[SCAN] SnSiO4 (space group Cmmm), +1% biaxial strain in the (001) plane: CBM effective mass = 0.28 m_0
[HSE06@PBE] β-InSe: calculated E_g (direct) = 0.995 eV [experimental value: band gap = 1.34 eV (single crystal, 17 K, optical absorption edge)]
[PBE] A15 V3Pd (space group Pm-3n): calculated band gap E_g = 0.0 eV [experimental value: band gap = 0 eV (A15, a metal, no gap)]
[EAM (force field)] cubic Mo₃Ag (space group Pm3̄m, cubic) (remark: without LO-TO splitting): ω_max(Γ) = 204 cm^-1
[PET-OMat-S (machine-learned potential)] Fe (space group Fm-3m): v_L (polycrystal) = 5.165 km s⁻¹, v_t (polycrystal) = 3.330 km s⁻¹, Debye temperature Θ_D from the average sound velocity = 499.7 K [experimental value: Fe (Im-3m): longitudinal speed of sound = 5.85 km/s (polycrystal, 293 K); Fe (bcc, Im-3m): transverse speed of sound = 3.236 km/s (polycrystal); Fe (α (bcc), Im-3m): Debye temperature = 470 K (ferromagnetic)]
[PBEsol+D3] beta-quartz-type BeF₂: CBM effective mass = 0.61 m_0
[PBE] tetragonal Cu₂MnGaSe₄ (space group I4̄, tetragonal), -0.8% biaxial strain in the (001) plane: volume per atom = 22 Å^3/atom
[PBEsol] trigonal HfW₂N₃ (space group P3̄m1, trigonal) (remark: doubtful: it includes the strain energy of another functional's geometry): ΔE_f = -0.8 eV/atom
[PBEsol] cubic LiInAuSn (space group F4̄3m, cubic): ΔE_f = -0.2 eV/atom
[MACE-MPA-0 (machine-learned potential)] La2Ag4CaCd (space group P4/mmm): volume per atom = 26 Å^3/atom
[PBEsol] cubic Fe₂IrGa (space group Fm3̄m, cubic), on the lattice of Fe2CoGa: average nearest-neighbor distance = 2.451 Å, mean Ir-site bond distance (CN = 8) = 2.451 Å
[MACE-MPA-0 (machine-learned potential)] tetragonal ScNbO₄ (space group P4̄m2, tetragonal): volume per atom = 11 Å^3/atom